First-principles data

Nd2Rh2Pd4B (P4/mmm), (112) surface
functional: DFT-r2SCAN
specific surface energy: 1.60 J/m²

HfO2 (P42/nmc), (101) surface
functional: DFT-r2SCAN
specific surface energy: 1.31 J/m²

tetragonal CuInGeS4 (I-4)
functional: HSE06 with spin-orbit coupling
offset of the lowest direct bandgap above the fundamental bandgap (HSE06 hybrid functional with spin–orbit interaction): 0.00 eV
HSE06 band gap reduction due to spin-orbit coupling: 0.00 eV

monoclinic SrFeSbO5 (C2/c)
functional: DFT-r2SCAN
remark: without LO-TO splitting
maximum zone-center phonon frequency (no LO-TO splitting): 807 cm^-1

BaNbS3 (Pm-3m)
functional: DFT-r2SCAN
total magnetic moment per atom: 0.03 μB/atom

orthorhombic LaPrS3 (Pnma)
functional: r²SCAN+rVV10
phononic thermal conductivity κph parallel to the crystallographic a axis at 300 K from the BTE at the r2SCAN level: 2.83 W/m-K
lattice thermal conductivity along the b axis at 300 K (BTE, r2SCAN): 4.20 W/m-K
lattice thermal conductivity κL in the c direction at 300 K from the phonon BTE with the r2SCAN functional: 2.12 W/m-K
r2SCAN BTE mean free path Λ50 at 50% thermal conductivity accumulation at 300 K: 26.8 nm
average LTC at 300 K excluding isotope scattering, from r2SCAN Boltzmann transport calculations: 3.06 W/m-K
four-phonon (4ph) share of scattering among the phonons responsible for heat transport at 300 K from the Peierls–Boltzmann equation in r2SCAN: 3.8 %

monoclinic Cu2MgSiO5 (C2/m)
functional: r²SCAN+U
maximum local magnetic moment: 0.70 μB
magnetization: 0.00 T
energy gain of the FM state over the most stable alternative spin configuration: -8 meV per magnetic atom

orthorhombic CaSc2O4 (calcium scandate) (Cmcm)
functional: DFT-r2SCAN
total magnetic moment per atom: 0.00 μB/atom

monoclinic AgHg2InSe4(11-1) (Cm)
functional: r²SCAN+rVV10
specific surface energy: 0.32 J/m²

BiTe (P-3m1)
functional: optB86b-vdW
formation energy from the elements: -0.19 eV per atom
measured: formation enthalpy -34 kJ/mol, or -0.1762 eV/atom (298 K, EMF of concentration cells)

triclinic RbCdGeAs2 (P-1)
functional: r²SCAN+rVV10
ρ: 5.12 g/cc
E_compound − E_competing phases: -31 meV atom⁻¹
cohesive energy: 2.87 eV per atom

monoclinic Ba2NpO5 (C2/c)
functional: Meep, on r²SCAN with the gap of HSE06
wire grid polarizer contrast ratio at 248 nm: 0.9 dB
wire-grid transmission for the passed polarisation at 248 nm: 97 %

monoclinic ordered SnSe0.5S0.5 (P2_1/m), temperature: 600, bands: hse06, carriers: holes, doping: 19
functional: strained cells' stresses (r²SCAN+rVV10)
longitudinal elastic constant supplied to AMSET: 59 GPa

tetragonal AgHg2AlSe4 (I-4), wavelength: 940, thickness: 600, diameter: 5, bias: 1.2, gap: HSE06, bands: hse06
functional: HSE06, with r²SCAN's spin-orbit correction
calculated bandgap of the photodiode absorber: 0.83 eV

Ti2VO4 (C2/m), temperature: 300, grain: 50
functional: r²SCAN+U
Γ_4ph/Γ_total of heat-carrying phonons at 300 K (r2SCAN+U, BTE): 3.4 %
MFP above which phonons contribute half of κL at 300 K from the Boltzmann transport equation with r²SCAN+U: 42.1 nm
κL/κL,bulk for 50 nm grains at 300 K (r2SCAN+U): 52.9 %

monoclinic OsSbS (P2_1/c)
functional: a photodiode's simulation (drift-diffusion, with HSE06's gap and AMSET on r²SCAN's bands)
photodetector bandwidth: 1.94 GHz
η × f_3dB: 1.94 GHz
J_sat: 188.6 A/cm²
quantum efficiency at a wavelength of 355 nm: 100 %

tetragonal RhAl5 (I4/mcm)
functional: DFT-r2SCAN
ρ: 4.01 g/cc
E_compound − E_competing phases: 13 meV atom⁻¹
cohesive energy: 4.37 eV per atom
D(EF): 0.29 per eV per atom

tetragonal ordered Mg0.5Zn0.5S(112) (P-4m2)
functional: DFT-r2SCAN
IP: 6.50 eV

monoclinic ordered RuSe0.5S1.5 (P2_1)
functional: strained cells' stresses (r²SCAN+rVV10)
longitudinal elastic constant supplied to AMSET: 344 GPa

orthorhombic HfCrSi (Pnma)
functional: DFT-r2SCAN
maximum local magnetic moment: 2.52 μB
magnetization: 0.00 T
magnitude of the spin polarization at the Fermi level: 0.00 %
energy gain of the FM state over the most stable alternative spin configuration: -220 meV per magnetic atom

defect chalcopyrite zinc thiogallate
functional: DFT-HSE06
electronic dielectric constant: 5.21
min. optical phonon freq. (Γ point): 109 cm^-1
maximum zone-center phonon frequency with LO-TO splitting: 401 cm^-1

orthorhombic Hf3PtN(210) (Pnma)
functional: DFT-r2SCAN
work function: 3.73 eV

AgZn5 (P-62m)
functional: DFT-PBEsol
ρ: 8.43 g/cc
E_compound − E_competing phases: -10 meV atom⁻¹
D(EF): 0.15 per eV per atom

monoclinic Ba(N3)Cl (P2_1/m)
functional: DFT-r2SCAN
ρ: 3.67 g/cc
E_compound − E_competing phases: 9 meV atom⁻¹
cohesive energy: 4.61 eV per atom

rhombohedral GaS (gallium(II) sulfide) (R-3m)
functional: r²SCAN+rVV10
G: 23 GPa
elastic modulus: 57 GPa

hexagonal La5Pb3P (P6_3/mcm)
functional: DFT-r2SCAN
bulk modulus: 53 GPa

CrVO4-type vanadium(III) phosphate (Cmcm)
functional: HSE06, on the structure from r²SCAN+U, of the electrons alone, at long wavelengths
refractive index from the HSE06 hybrid functional: 1.861
birefringence Δn calculated with HSE06: 0.143

wittichenite-type Cu3SbS3
functional: r²SCAN+rVV10
volume per atom: 18.6 Å³/atom
measured: Cu3SbS3 (I-43m): volume 19.51 Å³/atom (diffraction)

Y5AlTe4 (I4/m), (001) surface
functional: DFT-r2SCAN
specific surface energy: 0.51 J/m²

orthorhombic SrNb2O6 (strontium metaniobate) (Pnma)
functional: DFT-HSE06
calculated minimum direct band gap: 4.48 eV
calculated band gap with SOC: 4.48 eV
ρ: 5.19 g/cc
E_compound − E_competing phases: -31 meV atom⁻¹
measured: SrNb2O6 (P21/c): band gap 4.18 eV (powder, UV-vis diffuse reflectance absorption edge); SrNb2O6 (monoclinic, P21/c): density 5.11 g/cm³ (298 K)

inverse perovskite La3InO
functional: DFT-r2SCAN
line resistivity at 8 nm linewidth and 300 K (square cross-section, r2SCAN with any spin-orbit coupling correction): 40.0 μΩ-cm
r2SCAN Drude scattering time τ of electrons at 300 K, including any SOC correction: 13.0 fs
ρph(77 K) from Ziman's formula (r2SCAN, with any SOC correction): 4.82 μΩ-cm
r2SCAN plasma energy including any spin-orbit correction: 3.75 eV
phonon-limited TCR at 300 K (r2SCAN, including any SOC correction): 0.359 % per K
ratio of worst-direction to best-direction resistivity in r2SCAN, after any SOC correction: 1.00

TiVSnC (P63mc)
functional: r²SCAN+rVV10
volume per atom: 14.1 Å³/atom